{"compound": "CsCl-type zirconium cobalt", "method": "RPBE", "lattice constant a [Å]": 3.224, "experimental value": "a = 3.197 Å (B2)"}
{"compound": "rock-salt CaO", "space_group": "Fm-3m", "method": "DFT-HSE06", "elastic constant C33 [GPa]": 220, "elastic constant C44 [GPa]": 81.0, "elastic constant C66 [GPa]": 81.0, "experimental value": "C44 = 80.6 GPa (lime, single crystal, 298 K)"}
{"compound": "perovskite potassium zinc fluoride", "space_group": "Pm-3m, no. 221", "method": "revPBE", "lattice constant a [Å]": 4.190, "experimental value": "a = 4.06 Å (perovskite, cubic perovskite cell)"}
{"compound": "orthorhombic lead(II) chloride", "method": "DFT-PBEsol", "lattice constant a [Å]": 7.548, "lattice constant b [Å]": 4.488, "lattice constant c [Å]": 9.080, "experimental value": "a = 7.605 Å (compiled crystal data, on the paper's own axes)"}
{"compound": "europium manganite", "space_group": "Pnma, no. 62", "method": "DFT-r2SCAN", "spin moment of Eu [μB]": 6.28}
{"compound": "tetragonal thallium monoselenide", "method": "DFT-HSE06", "Debye temperature [K]": 129, "experimental value": "Debye temperature = 180 K (tetragonal)"}
{"compound": "sodium trititanate", "space_group": "P21/m, no. 11", "method": "HSEsol", "volume [Å³/atom]": 11.8, "experimental value": "volume = 12.16 Å³/atom (diffraction)"}
{"compound": "half-Heusler NiYSb", "method": "RPBE", "lattice constant a [Å]": 6.420, "experimental value": "a = 6.312 Å (diffraction)"}